DFT results

formula	space group	system	measured	functional	remark	result
cubic Cu₂ScMg	Fm-3m, #225	-	-	DFT (PBEsol)	-	electronic density of states near the Fermi level (within about 0.2 eV) 0.676 states/eV per atom; mean carrier speed at the Fermi energy 4.976 10⁵ m/s; arithmetic mean of the Voigt and Reuss shear moduli 41.03 GPa; E_Hill 106.7 GPa; elastic modulus C11 122.7 GPa; elastic modulus C12 71.94 GPa
cubic GaCu₂Ti	Fm-3m, #225	-	-	DFT-LDA	-	electronic density of states near the Fermi level (within about 0.2 eV) 0.403 states/eV per atom; mean carrier speed at the Fermi energy 5.114 10⁵ m/s
monoclinic ordered HgGa₀.₅Al₀.₅	C2/m, #12	fixed Zn₂GaAl cell	-	r2SCAN+SOC	-	electronic density of states near the Fermi level (within about 0.2 eV) 0.283 states/eV per atom; mean carrier speed at the Fermi energy 13.02 10⁵ m/s
Ni2AuIn2	P3m1	-	-	DFT (PBEsol)	-	electronic density of states near the Fermi level (within about 0.2 eV) 0.519 states/eV per atom; arithmetic mean of the Voigt and Reuss shear moduli 43.60 GPa; E_Hill 117.5 GPa; elastic modulus C11 186.0 GPa; elastic modulus C12 113.1 GPa; elastic modulus C13 73.95 GPa
D03 Fe₃Si	-	uniaxial [110] strain of -3.6%, laterally clamped	unstrained Fe3Si (Fm-3m): ordered moment 1.2 μB (for Fe)	r2SCAN+rVV10	-	electronic density of states near the Fermi level (within about 0.2 eV) 0.686 states/eV per atom; mean carrier speed at the Fermi energy 4.096 10⁵ m/s; degree of spin polarisation around E_F -32.45 %; highest spin magnetic moment among all atomic sites 2.630 μB; uniaxial stress σ (positive in tension) -13.37 GPa
tetragonal Zn₂Pt₄HfMg	P4/mmm, #123	fixed MgHfRh₄Zn₂ cell	-	HISS	-	electronic density of states near the Fermi level (within about 0.2 eV) 0.382 states/eV per atom
cubic AlZrSr₂O₆	Fm-3m, #225	-	-	HSE06 hybrid DFT	-	electronic density of states near the Fermi level (within about 0.2 eV) 0.372 states/eV per atom
tetragonal PtLaAl	P4/nmm, #129	-	-	r2SCAN+SOC	-	electronic density of states near the Fermi level (within about 0.2 eV) 0.572 states/eV per atom
orthorhombic ordered Hf₀.₅Ti₀.₅Si	Pmn2₁, #31	-	-	DFT-LDA	-	electronic density of states near the Fermi level (within about 0.2 eV) 0.286 states/eV per atom
tetragonal CoRh₂Sb	I4/mmm, #139	-	ordered moment 1.95 μB (single crystal, for Co, 25 K, XMCD sum rules)	DFT-LDA	-	electronic density of states near the Fermi level (within about 0.2 eV) 0.801 states/eV per atom; mean carrier speed at the Fermi energy 2.776 10⁵ m/s; degree of spin polarisation around E_F -47.62 %; highest spin magnetic moment among all atomic sites 1.533 μB
rhombohedral Ni₂IrGe₄	R-3m, #166	-	-	DFT-LDA	-	electronic density of states near the Fermi level (within about 0.2 eV) 0.330 states/eV per atom
hexagonal Sn₂CuNi₃	P6/mmm, #191	-	-	HSE06 hybrid DFT	-	electronic density of states near the Fermi level (within about 0.2 eV) 0.316 states/eV per atom
orthorhombic Zr₃HfC₂N₂	Pmmm, #47	fixed HfTi₃C₂N₂ cell	-	HSE12	-	electronic density of states near the Fermi level (within about 0.2 eV) 0.148 states/eV per atom
tetragonal AlAgTa	I4mm, #107	-	-	DFT-LDA	-	electronic density of states near the Fermi level (within about 0.2 eV) 0.508 states/eV per atom; mean carrier speed at the Fermi energy 3.935 10⁵ m/s
α-IrV	Cmmm, #65	uniaxial [100] strain of -1.5%, laterally clamped	-	DFT (PBEsol)	doubtful: the average over energy may be far from the value at the Fermi level itself, and can even change the other way	electronic density of states near the Fermi level (within about 0.2 eV) 0.645 states/eV per atom
ScYPtGa	Amm2	-	-	HSE06 hybrid DFT	-	electronic density of states near the Fermi level (within about 0.2 eV) 0.495 states/eV per atom; mean carrier speed at the Fermi energy 4.298 10⁵ m/s; arithmetic mean of the Voigt and Reuss shear moduli 34.25 GPa; E_Hill 90.77 GPa; Hill-averaged Poisson ratio 0.325; polycrystalline longitudinal elastic wave velocity v_l 4.107 km/s
WC-type MoN	P-6m2, #187	-	-	N12	-	electronic density of states near the Fermi level (within about 0.2 eV) 0.549 states/eV per atom; mean carrier speed at the Fermi energy 6.208 10⁵ m/s
hexagonal TiLaSi₃	P6₃/mmc, #194	-	-	HSE06 hybrid DFT	doubtful	electronic density of states near the Fermi level (within about 0.2 eV) 0.209 states/eV per atom
anti-CdI2-type Ti2O	P-3m1	+1% uniaxial strain along [1-100]	-	OFR2	-	electronic density of states near the Fermi level (within about 0.2 eV) 0.340 states/eV per atom; mean carrier speed at the Fermi energy 4.044 10⁵ m/s; total energy per atom referenced to zero strain 1.410 meV atom⁻¹; uniaxial stress σ (positive in tension) 2.866 GPa
tetragonal ZnLaMg₄	P4/mmm, #123	-	-	DFT (PBEsol)	doubtful	electronic density of states near the Fermi level (within about 0.2 eV) 0.491 states/eV per atom
tetragonal ordered Mg₀.₅Hg₀.₅S	I4₁/amd, #141	fixed MgCdS₂ cell	-	r2SCAN meta-GGA	-	electronic density of states near the Fermi level (within about 0.2 eV) 0.131 states/eV per atom
tetragonal Al₃Co₄Ge	P4/mmm, #123	biaxial ε_∥ = -3%, (001) plane	-	DFT-LDA	-	electronic density of states near the Fermi level (within about 0.2 eV) 0.637 states/eV per atom; highest spin magnetic moment among all atomic sites 0.003 μB
orthorhombic Ru₂W₂NbTa₃	Pmm2, #25	-	-	r2SCAN meta-GGA	-	electronic density of states near the Fermi level (within about 0.2 eV) 0.362 states/eV per atom
monoclinic AgRbSeTe₂	C2/c, #15	-	-	SCAN+rVV10	-	electronic density of states near the Fermi level (within about 0.2 eV) 0.170 states/eV per atom